Within GGA-PBEsol, rock-salt potassium iodide is found to have a mean atomic volume of 43.1 Å^3/atom. When it is measured, the volume is 43.78 Å³/atom (diffraction).
BaAlSi (P-6m2) was studied in GGA-PBE, where its mean atomic volume equals 27.9 Å^3/atom.